Calculated properties

fluorite-type strontium chloride (space group Fm-3m, No. 225) / DFT (PBEsol) / density 3.181 g/cc / average nearest-neighbour interatomic distance 2.995 Å / unit-cell parameter a 6.917 Å / average distance from the Cl site to its 4 nearest neighbors 2.995 Å [expt.: density = 3.05 g/cm³ (cubic), a = 7 Å (cubic)]
Al$_2$TiTa (space group P4/mmm, No. 123), 1/1 superlattice / DFT (PBEsol) / density 7.300 g/cc / average nearest-neighbour interatomic distance 2.807 Å / unit-cell parameter a 2.807 Å / unit-cell parameter c 8.164 Å / average distance between Ti and its 12 nearest neighbours 2.821 Å / average distance between Ta and its 12 nearest neighbours 2.846 Å
cubic perovskite potassium tantalate, -1.2% (001) biaxial strain / DFT (r2SCAN) / density 7.114 g/cc / average nearest-neighbour interatomic distance 2.144 Å / shortest center-to-vertex distance in the Ta coordination polyhedron 1.974 Å / first-shell Ta bond distance (max.) 2.007 Å / perpendicular strain ε$_⊥$ along the (001) normal 0.450 % [expt.: unstrained KTaO3 (cubic, Pm-3m): density = 7.015 g/cm³ (single crystal)]
CdBaO$_2$ (space group P4/mmm, No. 123) / DFT (PBEsol) / density 6.843 g/cc / average nearest-neighbour interatomic distance 2.559 Å / average distance between Cd and its 6 nearest neighbours 2.576 Å / average distance between Ba and its 6 nearest neighbours 2.576 Å
Ca$_4$S$_3$O (space group Pm-3m, No. 221) / DFT (PBEsol) / density 2.761 g/cc / average nearest-neighbour interatomic distance 2.736 Å / unit-cell parameter a 5.472 Å / average distance between S and its 6 nearest neighbours 2.736 Å / average distance between O and its 6 nearest neighbours 2.736 Å
aluminum arsenide (AlAs), +0.75% (110) biaxial strain / DFT (PBEsol) / density 3.657 g/cc / average nearest-neighbour interatomic distance 2.464 Å / shortest center-to-vertex distance in the As coordination polyhedron 2.464 Å / first-shell As bond distance (max.) 2.472 Å / perpendicular strain ε$_⊥$ along the (110) normal -0.460 % [expt.: unstrained AlAs (zincblende, F-43m): density = 3.7 g/cm³ (298 K)]
Li3La (space group Pm-3m) / DFT (PBEsol) / density 2.530 g/cc / average nearest-neighbour interatomic distance 3.334 Å / unit-cell parameter a 4.715 Å / average distance between La and its 12 nearest neighbours 3.334 Å / average distance between Li and its 12 nearest neighbours 3.334 Å
CoPtAgAl3 (space group P4mm) / DFT (PBEsol) / density 8.851 g/cc / average nearest-neighbour interatomic distance 2.570 Å / unit-cell parameter a 2.942 Å / unit-cell parameter c 9.599 Å / average distance from the Ag site to its 8 nearest neighbors 2.778 Å
bcc potassium / DFT (PBEsol) / density 0.914 g/cc / average nearest-neighbour interatomic distance 4.518 Å / unit-cell parameter a 5.217 Å / average distance from the K site to its 8 nearest neighbors 4.518 Å [expt.: density = 0.86 g/cm³ (bcc), a = 5.344 Å (bcc, 298 K)]
CoTa$_2$ (space group I4/mcm, No. 140) / DFT (PBEsol) / density 15.48 g/cc / average nearest-neighbour interatomic distance 2.543 Å / unit-cell parameter a 6.059 Å / unit-cell parameter c 4.920 Å / average distance from the Co site to its 10 nearest neighbors 2.560 Å [expt.: a = 6.116, c = 4.969 Å (diffraction)]
MoWHfC$_3$ (space group P3m1, No. 156) / DFT (PBEsol) / density 12.70 g/cc / average nearest-neighbour interatomic distance 2.189 Å / unit-cell parameter a 3.118 Å / unit-cell parameter c 7.678 Å / average distance from the Mo site to its 6 nearest neighbors 2.190 Å
double perovskite MoZnBa$_2$O$_6$ / DFT (PBEsol) / density 6.736 g/cc / average nearest-neighbour interatomic distance 2.127 Å / unit-cell parameter a 8.065 Å / average distance from the Mo site to its 6 nearest neighbors 1.922 Å [expt.: a = 8.103 Å]
WGe2Ru (space group Fm-3m) / DFT (PBEsol) / density 12.50 g/cc / average nearest-neighbour interatomic distance 2.647 Å / unit-cell parameter a 6.114 Å / average distance from the Ge site to its 8 nearest neighbors 2.647 Å
fluorite-type PtAl2 (space group Fm-3m) / DFT (PBEsol) / density 8.075 g/cc / average nearest-neighbour interatomic distance 2.553 Å / unit-cell parameter a 5.895 Å / average distance from the Al site to its 4 nearest neighbors 2.553 Å [expt.: density = 7.963 g/cm³ (X-ray), a = 5.922 Å (cubic)]
Nb$_2$VCN$_2$ (space group P-6m2, No. 187) / DFT (PBEsol) / density 7.563 g/cc / average nearest-neighbour interatomic distance 2.150 Å / unit-cell parameter a 2.902 Å / unit-cell parameter c 8.331 Å / average distance from the V site to its 6 nearest neighbors 2.098 Å
ordered Sr$_{0.5}$Ca$_{0.5}$Fe$_2$As$_2$ (space group Cmmm, No. 65) / DFT (PBEsol) / density 6.563 g/cc / average nearest-neighbour interatomic distance 2.461 Å / unit-cell parameter a 5.591 Å / length of lattice vector b 10.53 Å / unit-cell parameter c 5.593 Å / average distance between Sr and its 16 nearest neighbours 3.231 Å